{"compound": "WMo2", "space_group": "P-3m1", "method": "MACE-MPA-0 (machine-learned potential)", "volume [Å3/atom]": 15.8}
{"compound": "CdCr4S8Zn", "space_group": "F-43m, cubic", "method": "PET-OMat-S (machine-learned potential)", "volume [Å3/atom]": 18.8}
{"compound": "CaMg3Se4", "space_group": "Pm-3m, cubic", "method": "LDA", "volume [Å3/atom]": 21.3}
{"compound": "MoSeS", "space_group": "P-3m1", "method": "PBE+D3(BJ)", "volume [Å3/atom]": 18.5}
{"compound": "Hg4Se3Te3Zn2", "space_group": "Pm, monoclinic", "method": "PET-OMAD-S (machine-learned potential)", "volume [Å3/atom]": 29.3}
{"compound": "Hf3Se5Te", "space_group": "Cm, monoclinic", "method": "PBE+D3(BJ)", "volume [Å3/atom]": 25.1}
{"compound": "CuAu-ordered AsGa2P", "space_group": "P-4m2, tetragonal", "method": "r2SCAN", "volume [Å3/atom]": 21.7}
{"compound": "Al2In3N6Sc", "space_group": "Cm, monoclinic", "method": "PBEsol", "volume [Å3/atom]": 13.5}
{"compound": "NaSbZn", "space_group": "P4/nmm, tetragonal", "method": "PBEsol", "volume [Å3/atom]": 23.8, "measured": "volume 24.61 Å³/atom (diffraction)"}
{"compound": "MoN6NbWZr3", "space_group": "Cm, monoclinic", "method": "optB88-vdW", "volume [Å3/atom]": 11.6}
{"compound": "orthorhombic tridymite (O2Si)", "space_group": "C222_1, orthorhombic", "method": "non-SCC DFTB (tight binding)", "volume [Å3/atom]": 13.9, "measured": "volume 15.08 Å³/atom (diffraction)"}
{"compound": "AlGaIn2P4", "space_group": "P3m1, trigonal", "method": "PET-OMat-S (machine-learned potential)", "volume [Å3/atom]": 23.6}